- triclinic In₆N₂P₂SbAs (P1): GGA-PBEsol mean density of states in a window of roughly ±0.4 eV centred on E_F 0.090 states/eV per atom, excess enthalpy over a mechanical mixture of Cm In₃NPAs and Cm In₃NPSb 5.767 meV per atom
- trigonal TaVN₂ (P31m), constrained to the TaNbN₂ lattice: r2SCAN meta-GGA (remark: doubtful) mean density of states in a window of roughly ±0.4 eV centred on E_F 0.280 states/eV per atom
- wolfram (W): r2SCAN meta-GGA mean density of states in a window of roughly ±0.4 eV centred on E_F 0.431 states/eV per atom, free-carrier plasma energy averaged over all directions 7.499 eV, directionally averaged resistivity–mean free path product 8.900 10⁻¹⁶ Ω m² [expt.: plasma energy = 6.4 eV; W (Im-3m): product of resistivity and mean free path = 10.1 10⁻¹⁶ Ω m² (film, by Fuchs' model, Fuchs-Sondheimer fit of resistivity against thickness)]
- monoclinic La₃As₂ (C2/m): r2SCAN meta-GGA mean density of states in a window of roughly ±0.4 eV centred on E_F 0.773 states/eV per atom, maximum phonon frequency at Γ (simulation cell) 175.5 cm^-1
- trigonal Zr₆C (P3̄1m): BEEF-vdW mean density of states in a window of roughly ±0.4 eV centred on E_F 1.044 states/eV per atom
- tetragonal NbCo₃Al₂ (P4/mmm): TM mean density of states in a window of roughly ±0.4 eV centred on E_F 0.553 states/eV per atom
- orthorhombic Sr₂Ni₄SiGe₃ (Amm2): r2SCAN+rVV10 mean density of states in a window of roughly ±0.4 eV centred on E_F 0.595 states/eV per atom, excess enthalpy over a mechanical mixture of I4/mmm SrNi₂Si₂ and I4/mmm SrNi₂Ge₂ -2.076 meV per atom
- tetragonal Mo₄SiGe (I422): GGA-PBEsol mean density of states in a window of roughly ±0.4 eV centred on E_F 0.784 states/eV per atom, maximum phonon frequency at Γ (simulation cell) 437.1 cm^-1, excess enthalpy over a mechanical mixture of I4/mcm Mo₂Si and I4/mcm Mo₂Ge 12.02 meV per atom
- trigonal TiMo₃S₄Te₄ (P3m1), uniaxial [112̄0] strain of -1%: r2SCAN+D3(BJ) mean density of states in a window of roughly ±0.4 eV centred on E_F 0.324 states/eV per atom, strain energy per atom 0.619 meV per atom, σ (uniaxial, tension positive) -1.039 GPa
- orthorhombic NbVMn₂ (Cmmm): SG4 mean density of states in a window of roughly ±0.4 eV centred on E_F 0.541 states/eV per atom
- orthorhombic AlCu (Cmmm): WC mean density of states in a window of roughly ±0.4 eV centred on E_F 0.289 states/eV per atom
- tetragonal Mn₂GeSiAs₄ (I4̄): BEEF-vdW (remark: not the ground state) mean density of states in a window of roughly ±0.4 eV centred on E_F 0.373 states/eV per atom, degree of spin polarisation around E_F -20.55 %, largest local spin magnetic moment μ_spin 4.155 μB
- cubic Sr₈RuIr₃ (Pm3̄m), uniaxial [111] strain of -1%: TM mean density of states in a window of roughly ±0.4 eV centred on E_F 0.759 states/eV per atom, strain energy per atom 0.225 meV per atom, σ (uniaxial, tension positive) -0.222 GPa
- tetragonal ScTaGa (P4/nmm): HSE06 hybrid DFT mean density of states in a window of roughly ±0.4 eV centred on E_F 0.409 states/eV per atom
- orthorhombic Ti₃Pb (Cmcm): r2SCAN meta-GGA mean density of states in a window of roughly ±0.4 eV centred on E_F 1.125 states/eV per atom, maximum phonon frequency at Γ (simulation cell) 272.1 cm^-1
- CsCl-type CoSi (Pm-3m): r2SCAN meta-GGA mean density of states in a window of roughly ±0.4 eV centred on E_F 0.494 states/eV per atom, degree of spin polarisation around E_F -63.29 %, largest local spin magnetic moment μ_spin 0.967 μB